Within r²SCAN+U, Pu$_{2}$Br$_{3}$Cl in C2/m, monoclinic is found to have an E$_{form}$ of -2.01 eV atom⁻¹.
Y$_{2}$MnFe$_{2}$ in Pmmn, orthorhombic was studied in r2SCAN meta-GGA, where its volume equals 19.9 Å^3/atom.
Sr5B4TeO14 in P4/mnc was studied in r²SCAN shifted to the HSE06 gap, where its ordinary-ray index of refraction at a wavelength of 589 nm equals 1.74 and its index of refraction along c at a wavelength of 589 nm equals 1.78.
Within r²SCAN+rVV10, GaBiSe$_{3}$ in Ama2, orthorhombic is found to have a ∂E$_{g}$/∂p of 9.8 meV/GPa, a theoretical ∂E$_{g}$/∂(ln V) of -0.22 eV, a theoretical direct band gap deformation potential ∂E$_{g}$,dir/∂ln V of 2.42 eV and a modulus of hydrostatic compression of 22.8 GPa.
In$_{2}$NaKBr$_{8}$ in I-4m2, tetragonal was studied in r²SCAN+rVV10, where its m$_{e}$* equals 0.42 m_e.
Within r²SCAN+U+rVV10, MnSrNa$_{2}$Br$_{8}$ in P2/m, monoclinic is found to have a μ_Mn of 3.66 μ_B.
Within r2SCAN meta-GGA, ZnZrGe in Pnma, orthorhombic is found to have an average imaginary part of the interband relative permittivity (800–2500 nm) of 38.
Pt$_{4}$Sc$_{3}$Ge$_{4}$ in Immm, orthorhombic was studied in r2SCAN meta-GGA, where its elastic constant C$_{44}$ equals 56.5 GPa, its elastic constant C$_{55}$ equals 52.5 GPa and its elastic constant C$_{66}$ equals 66.4 GPa.
Mo$_{4}$InO$_{6}$ in P4/mbm, tetragonal was studied in r²SCAN+U, where its theoretical density equals 6.81 g/cc.
La3Ir2Pd2Si4 in Immm was studied in r2SCAN meta-GGA, where its average La Bader charge equals 1.58 e, its average Ir Bader charge equals -1.43 e, its average Pd Bader charge equals -1.07 e and its average Si Bader charge equals 0.06 e.
Within r2SCAN meta-GGA, Na5TeO6 in C2/m is found to have an E$_{form}$ of -1.58 eV atom⁻¹.
Within r2SCAN meta-GGA, IrVNbTi in F-43m, cubic is found to have a D(E$_{F}$) with spin-orbit interaction of 0.60 per eV per atom and a cohesive energy including spin-orbit coupling of 6.02 eV atom⁻¹.
Within r2SCAN meta-GGA, Nb$_{2}$ZrC$_{3}$ in Immm, orthorhombic (remark: metallic, and in good metals electrons carry most of the heat) is found to have an electronic thermal conductivity from the Wiedemann–Franz law at 300 K of 29 W m⁻¹ K⁻¹, a ratio of bulk to shear moduli (K/G) of 1.41, a v$_{l}$ of 8.67 km/s, a shear wave velocity of 5.24 km/s, an average speed of sound of 5.79 km/s, a Debye temperature (Θ$_{D}$) of 757 K and a minimum lattice thermal conductivity of 2.1 W m⁻¹ K⁻¹.
CuBa$_{2}$F$_{7}$ in C2/c, monoclinic was studied in r2SCAN meta-GGA, where its E$_{hull}$ equals 121 meV per atom, its cohesive energy E$_{c}$ equals 4.54 eV atom⁻¹ and its theoretical density equals 4.96 g/cc.
Within r2SCAN meta-GGA, Ni$_{2}$MgCaGe$_{2}$ in P-3m1, trigonal is found to have a reflectance (λ = 450 nm) of 34 %, a reflectance (λ = 550 nm) of 47 %, a reflectance (λ = 633 nm) of 56 % and a reflectance (λ = 650 nm) of 57 %.
TiZr$_{3}$N$_{4}$ in Pm-3m, cubic was studied in HSE06 hybrid DFT, where its theoretical E$_{gap}$ equals 0.00 eV.
Within r2SCAN meta-GGA, Ga$_{3}$AuPt$_{4}$Y$_{2}$ in P-4m2, tetragonal is found to have a d$_{NN}$(Pt–Ga) of 2.42 angstrom, a d$_{NN}$(Pt–Au) of 2.74 angstrom and a d$_{NN}$(Y–Pt) of 2.99 angstrom.
Within r2SCAN meta-GGA, PdLuLiSi in F-43m, cubic is found to have an average Bader volume per Li atom of 3.3 Å3, an average Bader volume per Lu atom of 14.6 Å3, an average Bader volume per Pd atom of 22.4 Å3 and an average Bader volume per Si atom of 23.1 Å3.
AlPd$_{12}$Hf$_{3}$ in P4/mmm, tetragonal was studied in r2SCAN meta-GGA, where its compression modulus equals 191 GPa.
PuMn$_{2}$Na$_{3}$Se$_{6}$ in C2/m, monoclinic was studied in r2SCAN meta-GGA, where its μ_Mn equals 4.18 μ_B and its μ_Pu equals 4.40 μ_B.
Within r²SCAN+U shifted to the HSE06 gap, MgFe2O5 in Cmcm is found to have a theoretical absorption onset relative to the band gap of 0.20 eV, an optical absorption edge at 10 μm⁻¹ (direct transitions only) of 1.57 eV, a direct optical absorption coefficient α at λ = 589 nm of 9.8 per μm and an ideal solar conversion efficiency of a 0.5 micron thick PV cell without phonon-assisted absorption of 27.0 %.
Within HSE06 hybrid DFT, AgBaLiGeS$_{4}$ in I-4, tetragonal is found to have a theoretical lowest direct bandgap of 2.55 eV and a theoretical band gap with SOC of 2.55 eV.
Bi$_{3}$YbSr$_{2}$Na$_{3}$ in Amm2, orthorhombic was studied in HSE06 hybrid DFT, where its theoretical lowest direct bandgap equals 0.70 eV, its theoretical band gap with SOC equals 0.17 eV and its theoretical E$_{g}$^dir (with SOC) equals 0.17 eV.
Within GW (G₀W₀@r²SCAN), ZnHgTe$_{2}$ in P-4m2, tetragonal is found to have a theoretical E$_{gap}$ of 1.04 eV.
C11H9F2N3O2 in P21 was studied in r²SCAN+rVV10, where its number of electrons in occupied 2p states per N atom equals 3.1, its barycentre of the filled part of the N 2p band referenced to the valence band edge E$_{v}$ equals -4.12 eV, its number of electrons in occupied 2p states per F atom equals 5.3 and its barycentre of the filled part of the F 2p band referenced to the valence band edge E$_{v}$ equals -5.47 eV.
Within r²SCAN+rVV10, PuNp$_{2}$Na$_{3}$Se$_{6}$ in C2/m, monoclinic is found to have a Np-projected spin moment magnitude from a calculation with spin-orbit coupling of 3.56 μ_B, a Pu-projected spin moment magnitude from a calculation with spin-orbit coupling of 4.72 μ_B and a net spin magnetic moment including spin–orbit interaction of 12.61 μB per formula unit.
Within r2SCAN meta-GGA, Mn$_{8}$Hf$_{3}$Sc in Cm, monoclinic (remark: metallic, and in good metals electrons carry most of the heat) is found to have a ratio of bulk to shear moduli (K/G) of 0.98, a v$_{l}$ of 4.60 km/s, a shear wave velocity of 3.03 km/s, an average speed of sound of 3.32 km/s, a Debye temperature (Θ$_{D}$) of 391 K and a minimum lattice thermal conductivity of 0.93 W m⁻¹ K⁻¹.
IrNaK$_{2}$F$_{6}$ in Fm-3m, cubic was studied in r2SCAN meta-GGA, where its theoretical lowest direct bandgap equals 2.99 eV and its theoretical band gap with SOC equals 2.69 eV.
ZnMgCa in Cmcm, orthorhombic was studied in r2SCAN meta-GGA, where its Im ε$_{inter}$ at ħω = 0.5 eV equals 60, its Im ε$_{inter}$ at ħω = 0.75 eV equals 39, its Im ε$_{inter}$ at ħω = 1 eV equals 33, its Im ε$_{inter}$ at ħω = 1.25 eV equals 27, its Im ε$_{inter}$ at ħω = 1.5 eV equals 20 and its Im ε$_{inter}$ at ħω = 2 eV equals 11.
Cr3SBr4Cl3 in P3m1 was studied in r²SCAN+U+rVV10, where its magnetization equals 0.41 T.
Within r²SCAN+U, buetschliite-type K$_{2}$MnSe$_{2}$O$_{6}$ is found to have a Weiss temperature of -29 K. When it is measured, the Curie-Weiss temperature is -29.1 K (in the basal plane, with the field along a, from the magnetic susceptibility, on a single crystal).
Within r2SCAN meta-GGA, AlCuNi$_{3}$La in P2/m, monoclinic is found to have a number of electrons in occupied 3d states per Cu atom of 9.7, a copper 3d band centre (filled states only, Fermi level at zero) of -3.41 eV, a number of electrons in occupied 3p states per Al atom of 2.5 and an aluminum 3p band centre (filled states only, Fermi level at zero) of -3.43 eV.